Simulation summary

According to r2SCAN+rVV10, NiBi3 in Pnma, #62 (remark: another defect is cheaper) has a minimum site-exchange energy of two unlike atoms of 3.23 eV.
At the r2SCAN+rVV10 level, the (100) facet of GePN3 in P21, #4 (atoms: as cut) shows a semilocal ionization energy of 6.19 eV and a semilocal EA of 1.72 eV.
At the r2SCAN+U level, Sr7Cu8CoO16 in P1 shows a magnetic moment of 0.00 μB per atom.
At the r2SCAN+U level, Ca3FeAlZr2SiO12 in I-42d, #122 shows a formation energy per atom of -3.34 eV atom⁻¹.
According to r²SCAN, the (151) facet of CaGd2Ni2Sn7 in Cmmm, #65 (remark: on (151), next to Ni) has a r2SCAN activation energy for dissociation of adsorbed H2 of 0.23 eV and a DFT-r2SCAN transition-state energy for bond cleavage in H2 of 0.02 eV.
At the the study of doping limits (r2SCAN+rVV10, against HSE06's band edges) level, Ga2Te3 (gallium sesquitelluride) in Cc, #9 shows an n-type Fermi-level limit below EC of 0.20 eV, a p-type pinning energy relative to the VBM of -0.24 eV and a lower of the two doping limits, each measured into the gap from its band edge of -0.24 eV.
According to an optimally tuned hybrid (PBE-based), tetragonal Sr2ZnMoO6 has a tuned short-range Hartree–Fock exchange fraction of 20.0 % and a quadratic spread of the Wannier function used to tune the functional of 1.35 Å².
At the r²SCAN level, the (110) facet of TbAg4Cd in F-43m, #216 shows a vacuum work function of 4.04 eV.
At the r2SCAN+rVV10 level, Ag3BiSe4 in P2/c shows a computed Eg of 0.00 eV.
According to evGW0 from r2SCAN, B20 RuGe in P213, #198 has a minimum direct band gap (evGW0) of 0.45 eV. In the lab, RuGe (P213) shows a band gap of 0.15 eV (B20 cubic, ceramic, electrical resistivity).
At the HSE level, Cs12SrHg11Sb12Se36 in Cm, #8 shows a formation energy per atom of -0.65 eV atom⁻¹.
According to r²SCAN, the (021) facet of Ti2Zn2Al in Cmmm, #65 has a vacuum work function of 4.05 eV.
At the band alignment in G0W0 (on r2SCAN's bands) level, the (130) surface of CaPtO3 in Cmcm shows an E_vac − E_VBM at the G0W0 level of 5.34 eV and an electron affinity χ of the lowest-energy surface from G_0W_0 of 2.28 eV.
At the HSE level, GdVO4 in I41/amd shows a computed direct gap Eg^dir of 4.52 eV and a computed Eg (with SOC) of 4.52 eV.
At the r2SCAN+rVV10 level, RbAlO2 (rubidium aluminate) in Fd-3m, #227 shows a vertical energy gap from the conduction band edge to the next band up of 2.88 eV, a minimum VB1–VB2 splitting over states near the VBM of 0.00 eV, a mh* along the lightest direction of 1.99 mₑ, an effective hole mass mh* along the direction of largest mass of 1.99 mₑ, an energy separation between the VBM and the opposite-spin valence band edge of 0.00 eV and a splitting between the top two valence bands at the VBM of 0.79 eV.
At the HSE level, FeB2O4 in C2/c, #15 shows a magnetic moment of 0.00 μB per atom.
At the r²SCAN level, YSc2Te in Cmcm, #63 shows a formation energy per atom of -0.73 eV atom⁻¹.
According to r2SCAN+rVV10, tetragonal strontium tin oxide in I4/mcm, #140 has a volume per atom of 13.1 Å³ per atom. Experiment gives SrSnO3 (Pnma) a volume of 13.13 Å³/atom (diffraction).
At the r2SCAN+rVV10 level, Y2InAl2 in Cmmm, #65 shows a formation energy per atom of -0.58 eV atom⁻¹.
According to r²SCAN, V3W3B8 in Pmm2 has a bulk elastic modulus of 320 GPa.
According to r2SCAN with the RPA's correction, a neutral N vacancy (V_N) in MgZrN2 in I41/amd, #141 has a RPA-corrected nitrogen vacancy formation energy of 3.18 eV.
According to r²SCAN, Y2RhSi in Amm2, #38 has a formation energy per atom of -0.89 eV atom⁻¹.
At the r2SCAN+rVV10 level, Cs5P2I in I4/mcm shows a magnetic moment of 0.00 μB per atom.
According to r²SCAN, interstitial H in Zr2Ni7 in C2/m has a binding energy for single-H insertion of 0.33 eV, an excess volume of the cell with one added H atom over the pristine cell of 1.8 Å^3 and a M_tot(host cell + one H atom) − M_tot(host cell) of 0.00 μ_B.